Computed values

crystal	space group	system	method	result	experiment
C₁₁H₈BrN₃O	P1̄	at 1 GPa	rev-vdW-DF2	calculated band gap 2.09 eV	-
C₆N₆Se₃	P2₁	at 2 GPa	r2SCAN+D3(BJ)	cell volume per atom 14.2 Å^3/atom	C6N6Se3 (Pbca) at ambient pressure: volume = 20.38 Å³/atom (diffraction)
Bi₂Sc₃VZr₃	P6̄2m	-	HSE	density of states N(E) averaged over approximately EF ± 0.2 eV 0.747 states/eV per atom	-
BCo₂Fe	Pnma	+2.4% biaxial strain in the (010) plane	BEEF-vdW	calculated band gap 0.00 eV	-
S₂Sb	C2/m	-	evGW0@r2SCAN	calculated band gap 1.65 eV	-
Ge₁₃Si₂Sn	P3m1	-	GGA-PBEsol	cell volume per atom 23.2 Å^3/atom	-
AsBa₂Cs₂P	P4mm	-	GGA-PBEsol	mass density 4.260 g/cm^3; mean distance to the closest neighbouring atom 3.275 Å; a 5.553 Å; c-axis length 8.171 Å; average distance from the Ba site to its 4 nearest neighbors 3.208 Å	-
wurtzite AlAs	P63mc	+1% uniaxial strain along [0001]	rVV10	directional harmonic mean hole mass ⟨1/mh*⟩⁻¹ 0.240 m_0; elastic strain energy 0.947 meV per atom; longitudinal stress in uniaxial tension (+) or compression (−) 1.287 GPa	-
Ag2SnGeTe4	Fmm2	-	PET-OMat-S (machine-learned potential)	formation energy from the elements -0.11 eV/atom	-
Ni₃PtS₆	R32	-	PET-OMat-S (machine-learned potential)	formation energy from the elements -0.27 eV/atom	-
Ge2SeS3	Pmc21	-	GGA-PBEsol	formation energy from the elements -0.08 eV/atom	-
C₅CrMoSi₃	R3m	-	SevenNet-l3i5 (machine-learned potential)	softest optical mode frequency at q = 0 (negative if unstable) 59.87 cm-1	-
Au₂CoCu₃Sn₆	P3m1	-	r²SCAN	density of states N(E) averaged over approximately EF ± 0.4 eV 0.411 states/eV per atom	-
Mg6Rh2Pt	P-3m1	-2% biaxial strain in the (0001) plane	GGA-PBEsol	cell volume per atom 16.1 Å^3/atom	-
FeGaMnW	P4₂22	-	GGA-PBEsol	calculated band gap 0.00 eV	-
CoNi₂Si₄Ti₂	P3̄m1	-	GGA-PBEsol	C33 226.9 GPa; C44 38.51 GPa; Poisson's ratio (Voigt–Reuss–Hill average) 0.362; longitudinal sound velocity vl (polycrystalline) 6.747 km s⁻¹; transverse wave speed cT in a polycrystalline solid 3.141 km s⁻¹; Debye temperature ΘD from the average sound velocity 440.7 K	-